First-principles data

corundum-type titanium sesquioxide [R-3c] by PET-OMat (a learned potential that was trained on PBE), at its own relaxed structure and not DFT's → mean atomic volume 10.6 Å³/atom; vs measured: volume 10.53 Å³/atom (diffraction)
Br1 Cu1 Se3 [Pmna] by SCAN → mean atomic volume 26.0 Å³/atom; vs measured: volume 24.80 Å³/atom (diffraction)
orthoferrosilite (ferrous metasilicate) by r²SCAN+D3 (remark: D3 may have made this false) → mean atomic volume 10.9 Å³/atom; vs measured: volume 10.94 Å³/atom (diffraction)
double perovskite barium magnesium tungstate [Fm-3m] by PBEsol → mean atomic volume 13.2 Å³/atom; vs measured: volume 13.35 Å³/atom (diffraction)
gamma'-MoC [P63/mmc] by r²SCAN+D4 → mean atomic volume 10.4 Å³/atom
antifluorite magnesium silicide by r²SCAN, at 300 K with vibrations → mean atomic volume 21.5 Å³/atom; vs measured: volume 21.34 Å³/atom (diffraction)
pyrite-type manganese ditelluride by revPBE → mean atomic volume 27.6 Å³/atom; vs measured: volume 27.89 Å³/atom (diffraction)
Cu2ZnSnSe4 [I-42m] by B3LYP → mean atomic volume 24.7 Å³/atom; vs measured: volume 22.93 Å³/atom (diffraction)
Si2 Th3 [P4/mbm] by PET-MAD (a learned potential that was trained on r²SCAN), at its own relaxed structure and not DFT's → mean atomic volume 25.1 Å³/atom; vs measured: volume 25.50 Å³/atom (diffraction)
Ag1 Cs2 F4 [Cmce] by vdW-DF-cx → mean atomic volume 21.0 Å³/atom; vs measured: Ag1 Cs2 F4 (I4/mmm): volume 21.27 Å³/atom (diffraction)
C15 LaRu2 [Fd-3m] by PBEsol → mean atomic volume 18.3 Å³/atom; vs measured: volume 19.49 Å³/atom (diffraction)
AlB2-type chromium diboride by PET-OMat (a learned potential that was trained on PBE), at its own relaxed structure and not DFT's → mean atomic volume 7.6 Å³/atom; vs measured: volume 7.82 Å³/atom (diffraction)
W18O49 [P2/m] by r²SCAN+D4 → mean atomic volume 13.1 Å³/atom; vs measured: volume 13.16 Å³/atom (diffraction)
alpha-bismuth niobate by r²SCAN+rVV10 → mean atomic volume 13.8 Å³/atom; vs measured: volume 13.83 Å³/atom (diffraction)
rock-salt lutetium mononitride by vdW-DF-cx → mean atomic volume 13.1 Å³/atom; vs measured: volume 13.53 Å³/atom (diffraction)
CdI2-type germanium diiodide [P-3m1] by HSE06 → mean atomic volume 39.8 Å³/atom; vs measured: GeI2 (P-6m2): volume 32.94 Å³/atom (diffraction)